Compound, Space group, Case, Method, Remark, Result, expt.
ordered Mn5Ge1.5Si1.5, "P-62m, no. 189", -, DFT (r2SCAN), -, lattice constant a 7.064 Å; lattice constant c 4.911 Å, -
Fe2HfSi2, "Pbcm, no. 57", "(010) surface, 3.5 Å thick film", DFT (r2SCAN), doubtful: it includes the strain energy of another functional's geometry, surface energy 2.4 J/m², -
Y2CrAgC, "P4/mmm, no. 123", "v(Y)^0 defect, 30-atom supercell, referenced to the pure elements", DFT (r2SCAN), -, formation energy 4.3 eV, -
CsIBr2, R-3m, "(11-20) surface, 6.4 Å film", DFT (r2SCAN), -, surface energy 0.1 J/m², -
K2LaReN4, I-4, "(100) surface, 15.2 Å film", PET-OMat-S (machine-learned potential), -, surface energy 0.3 J/m², -
6H-silicon carbide, "P6_3mc, no. 186", "Nb(Si) defect (site 2 of 3), substituted fraction x = 1/24", DFT (r2SCAN), -, net spin moment of the cell 0.946 μB; largest spin moment on one atom 0.422 μB, -
MgLaPdAg, R3m, -, OFR2, -, density of states within about 0.2 eV of the Fermi level 0.559 states/eV per atom; mean Fermi velocity 5.117 10⁵ m/s, -
BaCuSb, P63/mmc, "(11-20) surface, 6.8 Å film", hybrid DFT (HSE06), -, theoretical band gap 1.0 eV, -
Sn3Sb4, P-43m, "neutral Sb vacancy, 28-atom cell, Sb-rich", MS0, doubtful: it includes the strain energy of another functional's geometry, formation energy 1.0 eV, -
Hf5Te4, "I4/m, no. 87", "(110) surface, 7.5 Å thick film", N12, -, work function 3.2 eV, -
Sc5Ag4In, P4/mmm, -, OFR2, doubtful: it includes the strain energy of another functional's geometry, formation energy -0.3 eV per atom, -
Ge2C, "P2_1, no. 4", "v(Ge)^0 defect (next to 2 C), Ge-rich case, periodic cell with 24 atoms", PET-MAD-S 1.6 (machine-learned potential), -, formation energy 1.4 eV, -
YbPd, Pm-3m, -, DFT (PBEsol), "doubtful: the average over energy may be far from the value at the Fermi level itself, and can even change the other way", density of states within about 0.4 eV of the Fermi level 8.448 states/eV per atom, -
Ag2HgGeS3Se, "Cm, no. 8", "Ga(Hg) defect, substituted fraction x = 1/4", DFT (PBEsol), doubtful, substitution energy -0.5 eV, -
Mg2Ir3Zn3, "Amm2, no. 38", "N(i)^0 defect, 24-atom supercell, referenced to the pure elements", DFT (PBEsol), -, formation energy 0.7 eV, -
FeCo3Ni8, P-31m, "(10-10) surface, 11.0 Å film", DFT (LDA), -, theoretical band gap 0.0 eV, -
InAl2NAs2, "P3m1, no. 156", "(11-20) surface, 5.8 Å thick film", DFT (r2SCAN), -, electron affinity 4.4 eV, -
B2 ruthenium aluminide, -, "Mo(Al) defect, substituted fraction x = 1/16", vdW-DF3-opt1, -, density of states within about 0.4 eV of the Fermi level 0.714 states/eV per atom, -
Ti6Rh7Al16, "Fm-3m, no. 225", "Mg(i)^0 defect, 29-atom supercell, referenced to the pure elements", DFT (r2SCAN), -, formation energy 0.0 eV, -
CaMgAu2, "R-3m, no. 166", "(11-20) surface, 9.3 Å thick film", HSEsol, -, theoretical band gap 0.0 eV, -
anatase titanium dioxide, "I4_1/amd, no. 141", "(110) surface, 4.0 Å thick film", WC, doubtful: it includes the strain energy of another functional's geometry, surface energy 1.6 J/m², "TiO2 (anatase, I41/amd): mean surface energy 0.7 J/m²"
GdTaO4, P2/c, -, hybrid DFT (HSE06), -, magnetic moment 1.2 μB per atom, "GdTaO4 (C2/c): saturation moment per atom 1.147 μB (powder, saturating magnetisation at 2 K and 9 T)"
VNbO4, "C2/c, no. 15", "(010) surface, 10.0 Å thick film", r2SCAN+D3(BJ)-ATM, -, largest spin moment on one atom 1.570 μB, -
Zr4ZnGa, "P4/mcc, no. 124", "v(Zr)^0 defect, 24-atom supercell, referenced to the pure elements", DFT (PBEsol), -, formation energy 3.3 eV, -